Simulation summary

Q: What does rev-vdW-DF2 give for Sn₃PbSe₂S₂ (space group Pm, no. 6)?
A: The net magnetic moment is 0.00 μB per atom.

Q: What does r²SCAN+rVV10 give for K3NaAu2As2 (space group P21/m)?
A: The net magnetic moment is 0.00 μB per atom.

Task: estimate the DFT (r2SCAN) result for Al₂Ir₃La (space group P6/mmm, no. 191).
Answer: net magnetic moment 0.00 μB per atom

Task: estimate the DFT (r2SCAN) result for MgRhCd (space group I4mm).
Answer: net magnetic moment 0.00 μB per atom

Q: What does DFT (r2SCAN) give for CuSbSe₂ (space group P3m1, no. 156)?
A: The hole mass in the heaviest direction is 0.77 mₑ, the density-of-states mass of the holes is 3.96 mₑ, the holes' distance to the next band at their edge is 0.27 eV, the holes' least distance to the next band, among the states near their edge is 0.10 eV and the greatest mass of either carrier in any direction is 1.56 mₑ.

Q: What does hybrid DFT (HSE06) give for IrBaCsH₆ (space group F-43m, no. 216)?
A: The theoretical band gap is 4.13 eV.

Q: What does phonons alone in r²SCAN, at 300 K give for Be₆Sc₂LiP₆ (space group P-31m, no. 162)?
A: The mean free path of electrons at 300 K in r2SCAN is 11.9 nm.

Q: What does hybrid DFT (HSE06) give for Bi2MgTeO6 (space group R-3)?
A: The theoretical least direct gap is 2.28 eV.

Q: What does r²SCAN+rVV10 give for BiOAt (space group P4/nmm, no. 129)?
A: The hole mass in the heaviest direction is 8.82 mₑ, the holes' distance to the next band at their edge is 0.17 eV, the electrons' least distance to the next band, among the states near their edge is 0.50 eV, the holes' least distance to the next band, among the states near their edge is 0.00 eV and the mean hole mass within the layers is 0.36 mₑ.

Q: What does hybrid DFT (HSE06) give for Be2PtSe3 (space group P-4m2)?
A: The theoretical band gap is 2.08 eV.

Q: What does DFT-PBEsol give for Ga₃PdSr₂ (space group P-6m2, no. 187)?
A: The net magnetic moment is 0.00 μB per atom.

Q: What does r²SCAN+D4 give for LiGa(CN2)2 (space group C2/m)?
A: The static dielectric constant is 11.8.

Task: estimate the DFT (r2SCAN) result for CdBaOS (space group Pnma, no. 62).
Answer: density 5.06 g/cm³ and cohesive energy 4.09 eV/atom

Task: estimate the HSE06+D3 result for PtGeS3 (space group Pmma).
Answer: theoretical band gap with spin-orbit coupling 1.51 eV and energy above competing phases 43 meV/atom

Task: estimate the r²SCAN+rVV10 result for Ba₆N₃H₂I (space group P-3m1, no. 164).
Answer: volume 26.1 Å³ per atom

Task: estimate the PET-OMAD, anharmonic (SCPH), static frequency at 300 K (on a structure that the potential relaxed and DFT didn't) result for SnPbGe₂Te₄ (space group R3m, no. 160) (temperature: 300).
Answer: static frequency of the lowest optical mode at Γ at 300 K by SCPH in a learned potential 35 cm⁻¹

Q: What does Boltzmann equation in r²SCAN give for irarsite (IrAsS) (space group P2₁3, no. 198) (temperature: 300)?
A: The mean lattice thermal conductivity at 300 K by the Boltzmann equation in r2SCAN is 35.59 W/(m K).

Q: What does DFT (r2SCAN) give for Be₆NbO₁₀B (space group P2, no. 3)?
A: The theoretical band gap is 2.50 eV.

Q: What does DFT-PBEsol give for InCoSc₂ (space group P4/mmm, no. 123)?
A: The volume is 18.2 Å³ per atom.

Task: estimate the r²SCAN+rVV10 result for KH2PO4 (space group Fdd2).
Answer: change of the mean refractive index with pressure 11.41 10⁻³ per GPa, largest stress-optic coefficient 14.4 per TPa, largest acousto-optic figure of merit for longitudinal sound 4.58 10⁻¹⁵ s³/kg and largest Brillouin figure n⁷p²/ρv 140.3 10⁻⁹ m² s/kg

Task: estimate the r²SCAN+rVV10 result for Hg2P2O7·2H2O (space group P-1).
Answer: density 5.51 g/cm³, energy above competing phases 4 meV/atom and cohesive energy 4.07 eV/atom

When YH2 (Fm-3m) is measured, the plasma energy is 4.45 eV (film, ellipsometry).
Task: estimate the DFT (r2SCAN) result for δ-YH2 (space group Fm-3m).
Answer: phonon-limited resistivity at 300 K along the best direction in r2SCAN 15.97 μΩ cm, ratio of the highest to the lowest resistivity by direction in r2SCAN 1, phonon-limited resistivity at 77 K by Ziman's formula in r2SCAN 2.08 μΩ cm, rise of the phonon-limited resistivity with temperature at 300 K in r2SCAN 0.415 % per K, Drude lifetime of the electrons at 300 K 13.6 fs and plasma energy in r2SCAN 4.75 eV

Task: estimate the DFT (r2SCAN) result for ReBeGa2 (space group I4/mmm).
Answer: formation energy 0.03 eV per atom

Q: What does hybrid DFT (HSE06) give for Mg2Al2Se4S (space group P-3m1)?
A: The theoretical band gap is 2.32 eV.

Experimentally, Si0.5Ge0.5 (alloy, amorphous) has an optical gap of 1.43 eV (film, hydrogenated a-Si,Ge:H, about 50 at.% Ge, magnetron sputtered, Tauc plot).
Q: What does hybrid DFT (HSE06) give for 2H-GeSi?
A: The theoretical band gap is 0.96 eV.

Q: What does PBEsol, with the gap widened to HSE06's give for KNbSe2 (space group P63/mmc)?
A: The electronic permittivity with the gap widened to HSE06's is 10.1 and the static permittivity with the gap widened to HSE06's is 11.7.

Task: estimate the rev-vdW-DF2 result for Zr₂Te₃Br (space group R3m, no. 160).
Answer: volume 29.1 Å³ per atom

Q: What does r²SCAN+rVV10, from the Fermi surface give for 4Hb-TaS2 (space group P63/mmc)?
A: The mean plasma frequency is 3.52 eV.

Q: What does DD-RSH-CAM with spin-orbit coupling give for InSbBr₆ (space group C2, no. 5)?
A: The theoretical excess of the least direct gap over the band gap by DD-RSH-CAM is 0.44 eV.

Experimentally, Cu2SrO2 (I41/amd) has a band gap of 3.3 eV (298 K).
Q: What does DD-r²SCANH with spin-orbit coupling give for Cu₂SrO₂ (space group I4₁/amd, no. 141)?
A: The theoretical band gap is 3.57 eV.

Task: estimate the r²SCAN+rVV10 result for Sc₂CaSe₄ (space group P2/m, no. 10).
Answer: density 4.22 g/cm³, energy above competing phases 13 meV/atom and cohesive energy 5.13 eV/atom

Q: What does DD-r²SCANH with spin-orbit coupling give for CaNaSb (space group F-43m, no. 216)?
A: The theoretical band gap is 2.51 eV.